Calculated properties

In experiments on Tl3PS4 (Pnma), the band gap is 2.0 eV (from S K emission and absorption edges, error 0.2 eV, X-ray emission and absorption). GW (G0W0@r2SCAN) predicts that Tl3PS4 (thallium tetrathiophosphate) (I-43m) (start: r²SCAN) has a theoretical energy band gap of 2.89 eV.
HSE gives TiO(SeO4) (P21/c) a theoretical energy band gap of 4.75 eV.
HSE predicts that KNa2B3O6 (Cc) has a theoretical energy band gap of 5.98 eV.
r²SCAN predicts that NaMgAs (P4/nmm) has a theoretical energy band gap of 1.70 eV.
r²SCAN predicts that In2Sn17 (C2) has a theoretical energy band gap of 0.57 eV.
r2SCAN+rVV10 gives CsK2BP2 (I4/mmm) a theoretical energy band gap of 2.15 eV.
r²SCAN gives SrNd3ON3 (P4/mmm) (remark: 4f levels left out) a theoretical energy band gap of 0.32 eV.
HSE predicts that Ga2SeS (P3m1) has a theoretical energy band gap of 2.06 eV.
HSE predicts that KNa2Bi (Fm-3m) has a theoretical energy band gap of 0.54 eV.
HSE gives Ba2CaF6 (Immm) a theoretical energy band gap of 8.65 eV.
DD-r2SCANH with spin-orbit coupling predicts that LaAcO2Te (Cmcm) has a theoretical energy band gap of 3.22 eV.
HSE gives BaMnAsF (P4/nmm) a theoretical energy band gap of 1.86 eV.
HSE gives NaLi2Br3 (Cmc21) a theoretical energy band gap of 5.66 eV.
r²SCAN predicts that RbHgGeF7 (Cmcm) has a theoretical energy band gap of 4.48 eV.
In the lab, TlInS2 (C2/c) shows a band gap of 2.28 eV (layered, fundamental absorption edge). HSE predicts that monoclinic thallium indium sulfide has a theoretical energy band gap of 2.15 eV.
HSE predicts that Na2ZnSiO4 (sodium zinc orthosilicate) (Pc) has a theoretical energy band gap of 5.11 eV.